HSEsol predicts that hexagonal In3 N8 V3 (space group #174) has a calculated band gap of 0.9 eV.
GGA-PBE predicts that tetragonal Nd1 Pb1 Sn2 (space group #123) has a calculated band gap of 0.0 eV.
GGA-PBEsol predicts that CdHgZn2S4 (space group P3m1) (-3% biaxial strain in the (0001) plane) has a calculated band gap of 0.5 eV.
GW (G0W0@PBE) predicts that tetragonal silicon disulfide (biaxial ε_∥ = -1.5%, (001) plane) has a calculated band gap of 4.0 eV.
GGA-PBEsol predicts that rutile SnO2 (space group P42/mnm) has a calculated band gap of 1.0 eV. In experiments on it, the band gap is 3.7 eV (rutile).
rSCAN predicts that Na9Ga4 (space group Cmcm) (at 3 GPa) has a calculated band gap of 0.0 eV.
HSE06@PBE gives orthorhombic Cd1 Hg1 Se3 Zn1 (space group #21) a calculated band gap of 1.0 eV.
r²SCAN+rVV10 gives trigonal C1 Hf6 N5 (space group #164) (-1% [11̄00] uniaxial strain) a calculated band gap of 0.0 eV.
HSE06@PBE gives monoclinic Al3 O6 Y1 (space group #12) a calculated band gap of 6.1 eV.
LDA+U predicts that Bi2FeAlO6 (space group R-3) (+2% biaxial strain in the (0001) plane, other dimensions held) has a calculated band gap of 1.5 eV.
GGA-PBE gives a two-dimensional (2D) nanosheet of Ge1 Sb2 Se1 Te3 a calculated band gap of 0.3 eV.
GGA-PBE gives orthorhombic Au1 Na1 O1 (space group #62) (external pressure of 8 GPa) a calculated band gap of 0.0 eV.
HSE gives a two-dimensional (2D) nanosheet of S1 Se3 Sn1 Zr1 a calculated band gap of 0.6 eV.
PBE0 predicts that B20 ruthenium monosilicide (+1.5% [001] uniaxial strain) (remark: doubtful: the step to a band edge, which was taken from another method's bands, may not hold here) has a calculated band gap of 1.3 eV. In the lab, unstrained RuSi (P213) shows a band gap of 0.26 eV (electrical transport).
GFN1-xTB (tight binding) predicts that hexagonal Mo1 S1 Se1 (space group #187) (shear strain of +6.75% between the [112̄0] and [11̄00] directions) has a calculated band gap of 0.5 eV. In experiments on Mo1 S1 Se1 (P3m1), the band gap is 1.96 eV (film, 1 layer, 13 K, scanning tunnelling spectroscopy).
HSE predicts that metacinnabar (mercuric sulfide) has a calculated band gap of 0.4 eV. Experimentally, HgS (F-43m) has an optical gap of 0.54 eV (film, absorption edge from transmission and reflection).